DFT results

Calculations on trigonal ordered Sn0.25Ge0.75 (P-3m1) (+3% equibiaxial strain in (0001)) with GFN1-xTB (tight binding) yield an atomic volume of 27 A^3/atom.

With MACE-MPA-0 (machine-learned potential), we obtain for triclinic CuGa2Al3O8 (P1) (remark: doubtful) an atomic volume of 10 A^3/atom.

With PBE, we obtain for hexagonal ordered Ge0.5Si0.5O2 (P63mc) an atomic volume of 19 A^3/atom.

With PBEsol, we obtain for trigonal Hf2Ti2AlN3 (P-3m1) an atomic volume of 12 A^3/atom.

Calculations on monoclinic VSnS4 (P2/m) (-1.5% equibiaxial strain in (100)) with PBE+D3(BJ) yield an atomic volume of 19 A^3/atom.

Calculations on CaHfO2F2 (R3m) (-2.4% uniaxial strain along [11-20]) with PET-OMAD-S (machine-learned potential) yield an atomic volume of 12 A^3/atom.

With vdW-DF2, we obtain for cubic FeO2 (Fd-3m) an atomic volume of 11 A^3/atom. Experimentally, FeO2 (P1) has a volume of 14.21 Å³/atom (diffraction).

With PBE+D3(BJ), we obtain for tetragonal MoAs2 (I4/mmm) an atomic volume of 16 A^3/atom. Experiment gives MoAs2 (C2) a volume of 16.77 Å³/atom (diffraction).

With PET-OMat-S+D3(BJ) (machine-learned potential), we obtain for trigonal ZrSSe (P3m1) an atomic volume of 23 A^3/atom.

Calculations on orthorhombic TiVGe (Pnma) with PBE yield an atomic volume of 15 A^3/atom.

Calculations on cubic Ta6PtAl (Pm-3) with PET-OMat-S (machine-learned potential) yield an atomic volume of 17 A^3/atom.

Calculations on ZrAl3-type MnPd3 (ferromagnetic (100) planes stacked antiferromagnetically) with PBE yield an atomic volume of 15 A^3/atom. As measured, MnPd3 (I4/mmm) has a volume of 14.83 Å³/atom (diffraction).